How well do first-principles methods describe U4Ni11Ga20 (C2/m)?

Density: experiment: 9.26 g/cm³ (monoclinic, variant of Ho4Ga21Ni10 type, single crystal, X-ray density) | calculated: DFT (r2SCAN) 9.37 g/cm³
Volume: experiment: 15.38 Å³/atom (diffraction) | calculated: DFT (r2SCAN) 15.15 Å³/atom